First-principles data

- As2SnSe5 [P1]: rVV10 cell volume per atom 30.8 Å³/atom
- Li2GaF5 [P4/mmm]: PBEsol+D3(BJ) cell volume per atom 13.5 Å³/atom
- Mn2FeSn3 [Cmmm]: DFT-r2SCAN (remark: doubtful) cell volume per atom 19.5 Å³/atom
- RbBrF6 [R-3m]: PET-MAD-S 1.6 (machine-learned potential) cell volume per atom 16.4 Å³/atom
- HfCuGe [P-6m2]: DFT-r2SCAN cell volume per atom 15.8 Å³/atom
- CoNi2Cu3Sn6 [R-3]: r2SCAN+rVV10 cell volume per atom 17.4 Å³/atom
- CaCd2ZnO4 [Imma]: DFT-PBEsol cell volume per atom 12.3 Å³/atom
- MgCdCa2O4 [R3m]: SevenNet-l3i5 (machine-learned potential) cell volume per atom 16.4 Å³/atom
- In3SbS2 [Immm], at a pressure of 0.5 GPa: DFT-HSE06 cell volume per atom 24.3 Å³/atom
- Y3AgAl3Ge2 [P-62m]: DFT-PBEsol cell volume per atom 19.9 Å³/atom
- Sn2TaSb3O12 [P1]: DFT-PBEsol cell volume per atom 12.8 Å³/atom
- Ba2YZrO6 [C2/m], (001) biaxial strain, ε = -2.4%: DFT-PBEsol cell volume per atom 15.1 Å³/atom
- NdTeSe2O [P4/nmm]: SevenNet-l3i5 (machine-learned potential) cell volume per atom 23.7 Å³/atom
- MgTe [P-3m1]: DFT (LDA) cell volume per atom 31.1 Å³/atom; vs measured: MgTe (P63mc): volume 33.00 Å³/atom (diffraction)
- Sb3Al2N5 [I-4m2]: PET-OMat-S (machine-learned potential) cell volume per atom 15.0 Å³/atom
- PdAuCuZn [Pmmm]: rMS-RPBEl cell volume per atom 14.2 Å³/atom